VCr7 (I4/mmm), under an applied pressure of 6 GPa by HISS => density of states N(E) averaged over approximately EF ± 0.2 eV 0.403 states/eV per atom
ZrPd2Co (P4/mmm) by DFT-LDA => magnetic moment per atom 0.17 μB/atom
Y2Si2O7 (P21/m), +2% biaxial strain in the (001) plane by GGA-PBEsol => electron effective mass 0.47 m_e
full-Heusler FeCo2Ge, +1% biaxial strain parallel to (001) by GGA-PBEsol => D_calc 9.029 g/cc, average distance from each atom to its closest neighbor 2.451 Å, shortest Co nearest-neighbour distance 2.451 Å, longest center-to-vertex distance in the Co coordination polyhedron 2.451 Å, out-of-plane strain normal to (001) -1.430 %
CdClI (C2/m) by vdW-DF2 => heat of formation -1.07 eV atom⁻¹
Mg3Sn3Se2Te4 (C2/m) by B3LYP => theoretical band gap 0.76 eV
Al4CO4 (Cmc21) by GGA-PBEsol => strong optical absorption onset E_onset at 10 μm⁻¹ 5.062 eV, reflectance R at λ = 589 nm 9.927 %, optical constant n at 589 nm 1.920, optical extinction coefficient at a wavelength of 589 nm 0.000, optical constant n at 193 nm 2.364, optical extinction coefficient at a wavelength of 193 nm 0.798 [observed: Al4CO4 (orthorhombic): refractive index 2.01 (at 589 nm, greatest principal value)]
SrCu2BiF8 (P-1), on the lattice of SrAg2BiF8 by r²SCAN => average distance from each atom to its closest neighbor 2.103 Å, mean distance between the copper site and the 4 closest atoms 2.064 Å
ordered PbZn0.5Hg0.5Te2 (P2/m), under an applied pressure of 1.5 GPa by GGA-PBEsol => density of states N(E) averaged over approximately EF ± 0.2 eV 0.276 states/eV per atom
Ti3VCrN5 (R3m), -1% biaxial strain in the (0001) plane by HSE => density of states N(E) averaged over approximately EF ± 0.2 eV 0.211 states/eV per atom, spin polarization near the Fermi level -39.59 %, largest on-site spin moment 2.499 μ_B
Hg2MgSTe2 (I-4m2), -0.5% biaxial strain parallel to (110) by HSE => theoretical minimum vertical band gap 0.977 eV, E(ε) − E(0) 0.220 meV per atom, average in-plane stress (tensile positive) -0.213 GPa
L10 PtMn by MACE-MPA-0 (machine-learned potential) (remark: doubtful: it relaxed to a cell whose proportions differ from the given one's by over 8%) => mean atomic volume 15.0 Å³ per atom [observed: volume 14.66 Å³/atom (diffraction)]